Calculated properties

* SnO2 in P42/nmc: GW (G0W0@PBE) calculated band gap 1.43 eV; vs expt.: SnO2 (tetragonal): band gap 3.6 eV (bulk value)
* zinc-blende SiGe in F-43m, at 6 GPa: PBEsol+D3(BJ) (remark: without LO-TO splitting) highest zone-center phonon frequency 442 cm-1; vs expt.: Si0.5Ge0.5 (diamond-type random alloy, Fd-3m): highest zone-centre phonon 490 cm⁻¹ (film, 300 K, Raman scattering)
* ordered HgS₀.₈Te₀.₂ in I4̄m2, +2% equibiaxial strain in (100): Stillinger-Weber (force field) energy relative to the unstrained cell 5.477 meV/atom, mean in-plane stress, positive in tension 1.630 GPa
* Fe2PtNi in Pmmm: DFT-LDA density of states within about 0.2 eV of the Fermi level 0.697 states/eV per atom, spin polarisation near the Fermi level -44.87 %, largest spin moment on one atom 2.648 μB
* ZnV₂O₆ (zinc vanadium oxide) in C2, under 10 GPa pressure: r2SCAN meta-GGA volume 10.1 Å³/atom; vs expt.: ZnV2O6 (C2) at ambient pressure: volume 11.07 Å³/atom (diffraction)
* Cu₂MnSnS₄ (copper manganese tin sulfide) in I4̄2m, using the Cu₂MnSnSe₄ cell parameters: optB86b-vdW largest spin moment on one atom 4.215 μB; vs expt.: unstrained Cu2MnSnS4 (I-42m): ordered moment 4.28 μB (single crystal, for Mn, 2 K, single-crystal neutron diffraction)
* ordered Sn₀.₂₅Ge₀.₁₂₅Si₀.₆₂₅ in R3m, +1% equibiaxial strain in (100): GFN1-xTB (tight binding) energy relative to the unstrained cell 1.779 meV/atom, mean in-plane stress, positive in tension 1.207 GPa
* LiAsF6 in R-3: r2SCAN meta-GGA volume 11.6 Å³/atom
* RuCu3Al8 in C222, +2% biaxial strain in the (010) plane, other dimensions held: DFT (PBE) calculated band gap 0.00 eV
* Hf₂Sn₂Se₃S₅ in Cm, under +3% shear between [010] and [100]: HSE06 hybrid DFT (remark: doubtful: the step to a band edge, which was taken from another method's bands, may not hold here) calculated band gap 0.00 eV
* intermetallic CuCo₇ in P4/mmm: DFT (PBEsol) volume 10.5 Å³/atom
* intermetallic Ni₄Cu₃Sn₇ in P3m1: MACE-MPA-0 (machine-learned potential) lowest optical phonon at the zone centre (negative if imaginary) 10.04 cm⁻¹
* Hf2NbGeO8 in C2/m: SevenNet-0 (machine-learned potential) shear modulus (Hill average) 88.00 GPa, Young's modulus (Hill average) 229.5 GPa, Poisson's ratio (Hill average) 0.304, longitudinal speed of sound in a polycrystal 6.146 km/s, transverse speed of sound in a polycrystal 3.261 km/s, elastic Debye temperature 489.7 K
* zinc blende ZnS: DFT-LDA bulk modulus 86 GPa; vs expt.: bulk modulus 75 GPa (zincblende)
* HfZr₂NbO₈ (hafnium zirconium niobium oxide) in Pmm2, [100] axis strained uniaxially by +3%: DFT (PBEsol) (remark: doubtful) density of states within about 0.4 eV of the Fermi level 0.257 states/eV per atom
* intermetallic Ni₂PdIn₃ in Cmmm, under 12 GPa pressure: r2SCAN meta-GGA longest distance from Pd to its first shell of neighbours 2.675 Å, change in volume -8.145 %